First-principles data

Compound  Symmetry  Case  measured  Method  Remark  Result
CuMnZn₆  P4/mmm, No. 123  -  -  LDA (VWN)  -  magnetic moment 0.37 μB/atom
Cu4Si  I4/m  -  -  PBEsol  -  formation energy -0.09 eV/atom
wolframite InTaO4  P2/c  +0.5% biaxial strain in the (001) plane  -  optB88-vdW  -  calculated smallest direct gap 3.854 eV
CdGa₄P₄Se  R3m, No. 160  +1% uniaxial strain parallel to [0001]  -  PBEsol  -  energy relative to the unstrained cell 0.951 meV/atom; uniaxial stress, positive in tension 1.426 GPa
Cu₃N  Pm3̄m, No. 221  (001)-plane biaxial strain: +1.5%  Cu3N (cubic anti-ReO3, Pm-3m): highest zone-centre phonon 629.1 cm⁻¹ (film, FTIR reflectivity and transmissivity)  r2SCAN  without LO-TO splitting  highest zone-center phonon 697 cm-1
Cu₂Mg₂Y  I4/mmm, No. 139  in the unit cell of Mg₂YPd₂  -  r2SCAN  -  density of states within about 0.2 eV of the Fermi level 0.552 states/eV per atom
LiNbO3-type MgO₃Ti  R3c, No. 161  +2% equibiaxial strain in (101̄0), other strain components zero  unstrained MgO3Ti (R-3): highest zone-centre phonon 714 cm⁻¹ (powder, 293 K, Raman spectroscopy)  PBEsol  without LO-TO splitting  highest zone-center phonon 761 cm-1
Cd₄Hg₃S₆Se  R3m, No. 160  at a pressure of 4 GPa  -  r2SCAN  -  lattice constant a 4.115 Å; lattice constant c 70.50 Å; density 6.373 g/cm³; mean distance to the nearest neighbour 2.510 Å; shortest distance from Cd to its first shell of neighbours 2.498 Å; longest distance from Cd to its first shell of neighbours 2.505 Å
Cl₆Cs₂InLi  P3̄m1, No. 164  -  Cl6Cs2InLi (R-3m): highest zone-centre phonon 321 cm⁻¹ (powder, Raman)  PET-OMat-S (machine-learned potential)  without LO-TO splitting  highest zone-center phonon 309 cm-1
L12 Co₃Ta  Pm3̄m, No. 221  +2.4% equibiaxial strain in (111), other strain components zero  -  EAM (force field)  -  energy relative to the unstrained cell 22.20 meV/atom; mean in-plane stress, positive in tension 11.41 GPa
CoHf₂IrLa  Cmcm, No. 63  -  -  PBEsol  without LO-TO splitting  highest zone-center phonon 220 cm-1
TiWPtAl3  Amm2  -2% uniaxial strain along [010]  -  PET-MAD-S 1.6 (machine-learned potential)  without LO-TO splitting  highest zone-center phonon 384 cm-1
ordered Sn₀.₅Ge₀.₅As  I4̄2d, No. 122  -  -  HSE06  -  density of states within about 0.2 eV of the Fermi level 0.095 states/eV per atom
Cu2CdGeSe2Te2  Fmm2  -  -  HSE06  -  volume 26.1 Å³/atom
Mg₃Pt₂Si₂Zn  P3m1, No. 156  -  -  PBEsol  without LO-TO splitting  highest zone-center phonon 342 cm-1
As₂AuGe  C2/m, No. 12  -  -  PBEsol  -  lowest optical phonon at the zone centre (negative if imaginary) 53.68 cm⁻¹